Computed values

## SrNiIn in Pnma
GGA-PBEsol results
remark: without LO-TO splitting
highest optical phonon frequency at Γ: 161 1/cm

## LiSr₄TaNb₂O₁₂ in I4/mmm, tetragonal
HSE06 results
E_f: -2.99 eV atom⁻¹

## Ti₄AlPbC₂ in P6̄m2, hexagonal
PET-OMat-S (machine-learned potential) results
E_f: -0.65 eV atom⁻¹

## RbSc₅Te₄Se₄ in Cm, monoclinic, +3.6% isotropic strain within the (001) plane
r²SCAN results
cell volume per atom: 30.5 Å^3/atom

## In3Ga2As5 in C2, +1.2% biaxial strain in the (100) plane
r²SCAN results
maximum distance from As to its first-shell neighbors: 2.659 Å
perpendicular strain ε⊥ along the (100) normal: -1.075 %

## Y₃MnAl₃Pb₂ in P6̄2m, hexagonal
optPBE-vdW results
cell volume per atom: 22.8 Å^3/atom

## BaMgNi₅P₂ in P4/mmm, tetragonal, uniaxially strained by +1% along [110], zero transverse strain
LDA results
calculated band gap Eg: 0.00 eV

## CdAsI in P2₁/m, monoclinic, -3% isotropic strain within the (001) plane
LDA results
calculated band gap Eg: 0.00 eV

## ZrFe2Sn in Fm-3m, on the lattice of ZrRu2Sn
WC results
calculated band gap Eg: 0.00 eV

## Hg2Mg6S7Se in P3m1
r²SCAN results
effective mass of electrons: 0.23 m0

## Pb₃Hg₅S₇Se in P3m1, trigonal
LDA results
cell volume per atom: 27.7 Å^3/atom

## Rb₂Sb₂OSe₃ in P1, triclinic
GGA-PBEsol results
remark: without LO-TO splitting
highest optical phonon frequency at Γ: 567 1/cm

## Pt
vdW-DF-cx results
cell volume per atom: 15.1 Å^3/atom
lab value: volume 15.08 Å³/atom (diffraction)

## C₄N₅S₃ in P1̄, triclinic, uniaxially strained by +2% along [010], zero transverse strain
r²SCAN+D3(BJ) results
nearest-neighbor distance averaged over all atoms: 1.428 Å
minimum first-shell coordination distance d_min of S: 1.619 Å
maximum distance from S to its first-shell neighbors: 1.728 Å

## Cu3Pd3In2SnSb in Pm, +1.5% biaxial strain in the (001) plane, other dimensions held
r²SCAN results
density of states within about 0.2 eV of the Fermi energy: 0.278 states/eV per atom
mean in-plane normal stress in the tension-positive convention: 3.516 GPa

## Ca₃Fe₂O₅I₂ in I4/mmm, tetragonal
r²SCAN results
spin polarization near EF: -57.13 %
maximum local spin moment: 3.964 μ_B

## Y3AlTe6 in R-3, on the lattice of Sc3AlTe6
SG4 results
density of states within about 0.2 eV of the Fermi energy: 0.181 states/eV per atom

## Np₂Rh₂Sn in P4/mbm, tetragonal, +1% uniaxial strain parallel to [001]
GGA-PBEsol results
cell volume per atom: 19.8 Å^3/atom

## β-Si₃N₄
r²SCAN+rVV10 results
effective mass of electrons: 0.49 m0
lab value: Si3N4 (amorphous): electron mass 0.5 m_e (film, approximate value)

## AuGaSTe in P3m1, trigonal
PET-OMAD-S (machine-learned potential) results
remark: doubtful: it includes the strain energy of another functional's geometry
E_f: -0.06 eV atom⁻¹

## PbH₄ in C2/c, monoclinic, under 1 GPa
HSE06+D3 results
cell volume per atom: 14.2 Å^3/atom

## Cu2PtNiAl4 in Pmmm
HSE06 results
calculated band gap Eg: 0.00 eV

## MnAg2 in C2/m, +1% biaxial strain in the (010) plane
GGA-PBEsol results
cell volume per atom: 15.9 Å^3/atom

## Bi₃S₃O₂ in I4/mmm, tetragonal, under 4 GPa
r²SCAN+D3(BJ) results
cell volume per atom: 19.5 Å^3/atom
lab value: Bi3S3O2 (I4/mmm) at ambient pressure: volume 20.31 Å³/atom (diffraction)

## CsVCl₆ in F4̄3m, cubic
GGA-PBEsol results
effective mass of electrons: 2.21 m0

## bcc Ag, under 10 GPa
AM05 results
calculated band gap Eg: 0.00 eV
lab value: Ag (phase not stated) at ambient pressure: band gap 0 eV (a metal, no gap)

## ZrRuIr2 in P4/mmm
MACE-MPA-0 (machine-learned potential) results
elastic stiffness coefficient c44: 165.2 GPa
VRH Poisson's ratio: 0.278
longitudinal wave velocity of the polycrystalline aggregate: 5.265 km/s
speed of sound (shear waves, polycrystal): 2.919 km/s
Debye temperature from elastic constants: 385.6 K

## RbFeGaF₆ in P312, trigonal
MACE-MPA-0 (machine-learned potential) results
Hill-averaged shear modulus GH: 12.22 GPa
Young's modulus E in the Hill approximation: 32.40 GPa
elastic stiffness coefficient c11: 64.01 GPa
elastic stiffness coefficient c12: 36.84 GPa
elastic stiffness coefficient c13: 15.01 GPa
elastic stiffness coefficient c33: 37.55 GPa

## BaAl₂ZrO₆ in R32, rhombohedral, using the BaAl₂TiO₆ cell parameters
WC results
calculated band gap Eg: 2.99 eV

## Ti3MoRu3Co in P4mm, +3% biaxial strain in the (100) plane
r²SCAN results
magnetization M: 0.25 μB/atom

## As₂S₇ in P1̄, triclinic
rev-vdW-DF2 results
effective mass of electrons: 0.69 m0

## Na₂ZnSiSe₄ in I4̄, tetragonal
HSE06 results
a: 6.583 Å
c lattice constant: 9.591 Å
crystal density: 3.638 g/cc
nearest-neighbor distance averaged over all atoms: 2.458 Å
minimum first-shell coordination distance d_min of Na: 2.840 Å
maximum distance from Na to its first-shell neighbors: 2.992 Å